First-principles data

At the MACE-MPA-0 (machine-learned potential) level, AlCuRhHf (space group F-43m, cubic) (remark: without LO-TO splitting) shows a highest optical phonon frequency at Γ of 251 cm⁻¹.

At the mTASK level, In3AlAs2Sb2 (space group P3m1) shows a calculated electronic band gap of 0.18 eV.

At the r2SCAN meta-GGA level, HgMg4STe4 (space group R3m, rhombohedral) shows a softest optical mode frequency at q = 0 (negative if unstable) of 19.54 cm⁻¹.

According to r2SCAN+rVV10, VWS2Te2 (space group P3m1) has a total magnetic moment per atom of 0.16 μB/atom.

According to DFT (PBEsol), CdZnCuTi (space group Pmmm, orthorhombic) (using the TiCuZnAl cell parameters) has a softest optical mode frequency at q = 0 (negative if unstable) of 109.4 cm⁻¹.

According to PET-OMat-S (machine-learned potential), Ga4TiHf3Sb4 (space group I4mm, tetragonal) has a heat of formation of -0.32 eV per atom.

At the PET-MAD-S 1.6 (machine-learned potential) level, InPdBa (space group P-6m2, hexagonal) shows a C44 of 18.38 GPa and a VRH Poisson's ratio of 0.403.

According to BEEF-vdW, CoHf2 (space group I4/mcm, tetragonal) has a near-Fermi-level density of states (DOS, window half-width ≈ 0.2 eV) of 1.130 states/eV per atom.

At the r2SCAN meta-GGA level, Ir5Ta3 (space group Amm2, orthorhombic) (at 3 GPa) shows a cell volume per atom of 15.2 Å^3/atom.

At the r2SCAN meta-GGA level, CaRhNiSi2 (space group I-4m2) (+2.4% uniaxial strain along [110], other dimensions held) (remark: without LO-TO splitting) shows a highest optical phonon frequency at Γ of 369 cm⁻¹.

According to MEAM (force field), Ni4Mn (space group Immm, orthorhombic) has a softest optical mode frequency at q = 0 (negative if unstable) of 128.1 cm⁻¹.

According to DFT (PBEsol), BiVO5 (space group C2/c, monoclinic) (remark: without LO-TO splitting) has a highest optical phonon frequency at Γ of 881 cm⁻¹.

At the HSE06 hybrid DFT level, SnNi2 (space group Fd-3m, cubic) shows a calculated electronic band gap of 0.00 eV.

According to DFT (PBEsol), BaIn2O4 (space group Fd-3m) (remark: doubtful) has a direction-averaged hole mass m_h (harmonic mean) of 4.742 m_e.

According to PET-OMAD-S (machine-learned potential), lithium platinate (space group C2/m, monoclinic) (ε_[100] = +2.25%, uniaxial) has a strain energy of 2.034 meV atom⁻¹ and an applied uniaxial stress (σ > 0 for tension) of 3.216 GPa.

According to DFT-LDA, titanium(II) selenide (space group P63/mmc, hexagonal) (ε_[0001] = +0.5%, uniaxial) has a near-Fermi-level density of states (DOS, window half-width ≈ 0.2 eV) of 0.576 states/eV per atom, a mean magnitude of the group velocity on the Fermi surface of 2.497 10⁵ m/s, a strain energy of 0.026 meV atom⁻¹ and an applied uniaxial stress (σ > 0 for tension) of 1.075 GPa.

At the DFT (PBEsol) level, zinc carbodiimide (space group R-3m, rhombohedral) shows an isotropic shear modulus μ (Hill approximation) of 32.86 GPa, a VRH-averaged elastic modulus E of 90.55 GPa, a C11 of 157.3 GPa, a C12 of 70.97 GPa, a C13 of 86.56 GPa and a C33 of 412.6 GPa.

In the lab, unstrained CrSiTe3 (layered van der Waals honeycomb, R-3) shows a saturation moment per atom of 0.6 μB (single crystal, 2 K, isothermal magnetization). At the rVV10 level, chromium silicon tritelluride (space group R-3, rhombohedral) (ε_[1-100] = +1.6%, uniaxial) shows a total magnetic moment per atom of 0.60 μB/atom.

At the MS-PBEl level, Nb3Se (space group Pm-3n, cubic) shows a cell volume per atom of 16.8 Å^3/atom.

According to r2SCAN meta-GGA, BaCd2 (space group Fd-3m) has a cell volume per atom of 30.5 Å^3/atom.

At the WC level, KCsSeS (space group P3m1, trigonal) shows a calculated electronic band gap of 1.08 eV.

At the r2SCAN meta-GGA level, LaHS2 (space group P21/m, monoclinic) (remark: doubtful) shows a direction-averaged hole mass m_h (harmonic mean) of 0.765 m_e.

According to r2SCAN meta-GGA, PbCaBa2Te4 (space group P2/m, monoclinic) has a static dielectric constant ε_0 of 18.5.

According to HSE06 hybrid DFT, AuCd2InS4 (space group I-42m) (remark: without LO-TO splitting) has a highest optical phonon frequency at Γ of 315 cm⁻¹.

At the DFT (PBEsol) level, KRb2CsS2 (space group P-4m2, tetragonal) (ε_[100] = +1.2%, uniaxial) (remark: without LO-TO splitting) shows a highest optical phonon frequency at Γ of 178 cm⁻¹.

According to HSE06 hybrid DFT, Al2Pt2LaSc (space group P-3m1, trigonal) (remark: without LO-TO splitting) has a highest optical phonon frequency at Γ of 326 cm⁻¹.

According to HSE06 hybrid DFT, SnPt2Ir (space group P4/mmm, tetragonal) has a softest optical mode frequency at q = 0 (negative if unstable) of 106.8 cm⁻¹.

At the DFT (PBEsol) level, CuIrW (space group P4/nmm, tetragonal) shows an intrinsic resistivity at 300 K of 14.5 μΩ·cm.

According to LDA (VWN), AuYOSe (space group Cmme, orthorhombic) has a calculated electronic band gap of 0.51 eV.

According to DFT (PBEsol), MoW2 (space group Cmmm, orthorhombic) has a cell volume per atom of 15.6 Å^3/atom.

At the DFT-LDA level, Al9Ti2Y (space group P-3m1, trigonal) shows a heat of formation of -0.40 eV per atom.

According to r2SCAN meta-GGA, K2RbCsS2 (space group P4mm, tetragonal) has a D_calc of 2.853 g cm⁻³, an average nearest-neighbor distance ⟨d_NN⟩ of 3.208 Å, an a of 5.064 Å, a cell parameter along the c axis of 8.185 Å and a ⟨d_NN⟩ (K site, 4-fold coordination) of 3.144 Å.